GW (G0W0@PBE) gives cubic calcium difluoride (CaF<sub>2</sub>) (Fm-3m, cubic) (-2.4% biaxial strain in the (001) plane) a theoretical smallest direct gap of 11.02 eV. When unstrained CaF2 (Fm-3m) is measured, the smallest direct gap is 12.1 eV (far-UV reflectance).
DFT-r2SCAN predicts that RuCoPtNi (Pmmm) has a density of states within about 0.2 eV of the Fermi level of 0.573 states/eV per atom, a mean Fermi velocity of 4.180 10⁵ m/s, a spin polarisation near the Fermi level of -17.74 % and a largest spin moment on one atom of 2.141 μB.
DFT-r2SCAN gives BiInCr2O6 (R3) a net moment of 0.6 μB/atom.
DFT-PBE gives La2Au4AgPb (R-3m) (-1% biaxial strain in the (10-10) plane) a strain normal to the (10-10) plane of 1.476 %.
DFT-r2SCAN gives rhombohedral C<sub>4</sub>Si (R-3m, rhombohedral) an elastic Debye temperature of 1534 K.
PET-OMat-S (machine-learned potential) predicts that orthorhombic nickel monosilicide (NiSi) (Pmmn, orthorhombic) (+1.5% biaxial strain in the (001) plane) (remark: without LO-TO splitting) has a top optical phonon of 416 cm-1. In the lab, NiSi (Pnma) shows a highest zone-centre phonon of 398 cm⁻¹ (film, Raman scattering at room temperature).
r2SCAN+rVV10 gives rhombohedral MgRuO<sub>3</sub> (R-3, rhombohedral) a density of states within about 0.2 eV of the Fermi level of 0.270 states/eV per atom, a spin polarisation near the Fermi level of -100 % and a largest spin moment on one atom of 1.554 μB.
PET-OMAD-S+D3(BJ) (machine-learned potential) predicts that trigonal In<sub>4</sub>Te<sub>2</sub>SeS (P3m1, trigonal) has a bulk modulus of 34 GPa.
SevenNet-0 (machine-learned potential) gives hexagonal BeAl (P-6m2, hexagonal) (at 4 GPa) a volume of 12 Å³/atom.
HSE06@PBE gives a sheet of InSe an ionization energy of 6.4 eV.
DFT-PBE gives trigonal InAlSb<sub>2</sub> (P3m1, trigonal) a lowest optical phonon at the zone centre (negative if imaginary) of 37.70 cm⁻¹.
DFT-PBEsol predicts that GeSi7 (C2/m) (+1.5% biaxial strain in the (010) plane) has a volume of 21 Å³/atom.
DFT-PBEsol predicts that M'-YTaO4 (P2/c) (+3% biaxial strain in the (100) plane) has a mean electron mass of 1.87 m_e.
GW (G0W0@PBEsol) predicts that cubic Al<sub>3</sub>GaN<sub>4</sub> (Pm-3m, cubic) (+2.25% biaxial strain in the (001) plane, other dimensions held) has a theoretical band gap of 2.9 eV. Measurements on Al0.75Ga0.25N (alloy, wurtzite, P63mc) find a band gap of 5.25 eV (film, 300 K, deep-UV photoluminescence).
DFT-PBE gives monoclinic Sn<sub>2</sub>Si<sub>4</sub>C<sub>5</sub>Ge (Pm, monoclinic) a volume of 14 Å³/atom.
DFT-PBE gives a nanosheet of MoSSe (remark: doubtful) an electron affinity of 4.5 eV.
PET-OMAD-S (machine-learned potential) predicts that hexagonal Mg<sub>2</sub>Pd<sub>3</sub>O<sub>8</sub> (P6<sub>3</sub>mc, hexagonal) (+3.38% shear strain between [1-100] and [0001]) has an energy relative to the unstrained cell of 1.640 meV/atom and a shear stress of 1.422 GPa.
DFT (LDA) gives TlTi5Se8 (C2/m) (at 2 GPa) a theoretical band gap of 0.0 eV.
GFN1-xTB (tight binding) gives orthorhombic GaInN<sub>2</sub> (Pmc2<sub>1</sub>, orthorhombic) (Pm order with 67% unlike pairs) an energy relative to the P3m1 order of -38.26 meV/atom.
PET-OMat-S (machine-learned potential) predicts that trigonal AgNaClBr (P3m1, trigonal) has an elastic constant C44 of 2.82 GPa, a Poisson's ratio (Hill average) of 0.424, a longitudinal speed of sound in a polycrystal of 2.735 km/s, a transverse speed of sound in a polycrystal of 0.991 km/s and an elastic Debye temperature of 106.4 K.
DFT-PBE gives orthorhombic ZrNbMn (Imma, orthorhombic) (-0.8% uniaxial strain along [001]) a volume of 17 Å³/atom.
GW (G0W0@PBE) gives rhombohedral rubidium hexafluoroarsenate(V) (RbAsF<sub>6</sub>) (R-3, rhombohedral) a theoretical band gap of 10.1 eV.
r2SCAN+rVV10 gives rhombohedral Mn<sub>3</sub>Fe<sub>8</sub>Co (R32, rhombohedral) a density of states within about 0.4 eV of the Fermi level of 1.219 states/eV per atom.
SevenNet-l3i5 (machine-learned potential) gives trigonal Hg<sub>2</sub>Be<sub>2</sub>S<sub>3</sub>Se (P3m1, trigonal) an elastic constant C44 of 19.00 GPa, a Poisson's ratio (Hill average) of 0.341, a longitudinal speed of sound in a polycrystal of 3.871 km/s, a transverse speed of sound in a polycrystal of 1.901 km/s and an elastic Debye temperature of 230.2 K.
DFT-PBE gives cubic InTiO<sub>3</sub> (Pm-3m, cubic) a Poisson's ratio (Hill average) of 0.325, a longitudinal speed of sound in a polycrystal of 6.732 km/s, a transverse speed of sound in a polycrystal of 3.425 km/s and an elastic Debye temperature of 498.6 K.
DFT-PBE predicts that ZrTa3C4 (Pmmm) has a volume of 12 Å³/atom.
SevenNet-0 (machine-learned potential) predicts that hcp scandium (remark: without LO-TO splitting) has a top optical phonon of 173 cm-1. Experimentally, Sc (P63/mmc) has a highest zone-centre phonon of 230.5 cm⁻¹ (inelastic neutron scattering).
DFT-PBE predicts that tetragonal perovskite lead(II) titanate (+0.8% uniaxial strain along [001]) has a volume of 14 Å³/atom. Experimentally, unstrained PbTiO3 (P4mm) has a volume of 12.66 Å³/atom (90 K, diffraction).
DFT-HSE06 predicts that rhombohedral GeBiSbTe₄ (R3m, rhombohedral) (remark: doubtful: the step to a band edge, which was taken from another method's bands, may not hold here) has a theoretical smallest direct gap of 0.491 eV. Experiment gives GeBiSbTe4 (trigonal, R-3m) a band gap of 0.2 eV.
DFT-PBE gives tetragonal zirconium(IV) oxide (ZrO<sub>2</sub>) (P4<sub>2</sub>/nmc, tetragonal) a lowest optical phonon at the zone centre (negative if imaginary) of 96.41 cm⁻¹.
DFT (LDA) predicts that β-trisilicon tetranitride (+4.5% shear strain between [1-100] and [11-20]) has a theoretical smallest direct gap of 4.239 eV. When unstrained Si3N4 (c (cubic), Fd-3m) is measured, the band gap is 4.8 eV.
revPBE gives AuZn2 (Fm-3m) a theoretical band gap of 0.0 eV.